Computed values

Within PBE0, BaEu₂ZnO₅ in Pnma, orthorhombic is found to have an electronic permittivity of 4.16.

Within revPBE+D3, rutile ZnF2 in P42/mnm is found to have an isotropic shear modulus of 31.1 GPa, an isotropic Young's modulus of 84.3 GPa, an isotropic Poisson's ratio of 0.355, an elastic constant C11 of 107 GPa, an elastic constant C12 of 87.9 GPa and an elastic constant C13 of 80.8 GPa. As measured, it has a shear modulus of 39.37 GPa (rutile, 296 K, Hill average from single-crystal elastic constants, ultrasonic pulse), a Poisson's ratio of 0.341 (rutile, 298 K, Hill average of single-crystal constants, ultrasonic pulse), a C11 of 125.5 GPa, a C12 of 91.8 GPa and a C13 of 83 GPa.

Within r2SCAN0, PrB₆ in Pm-3m, cubic is found to have a lattice constant a of 4.129 Å. As measured, it has a = 4.13 Å (cubic, X-ray diffraction).

claudetite (As₂O₃) in P2₁/c, monoclinic (after r2SCAN+rVV10 structural relaxation) was studied in G₀W₀@r2SCAN, where its theoretical least direct gap equals 6.16 eV. Measurements on As2O3 (P21/c) find a band gap of 4.0 eV (monoclinic).